Simulation summary

nevskite (bismuth monoselenide) (P3̄m1) by PBE0 → computed widest gap in the density of states around EF 0.786 eV, computed E_LUMO − E_HOMO 0.786 eV
ordered In₀.₆Al₀.₄P (Cm) by HSE06 → computed widest gap in the density of states around EF 1.904 eV, computed E_LUMO − E_HOMO 1.904 eV; vs experimental value: In0.6Al0.4P (alloy, P63mc): band gap 2.23 eV (nanostructure, 300 K, photoluminescence)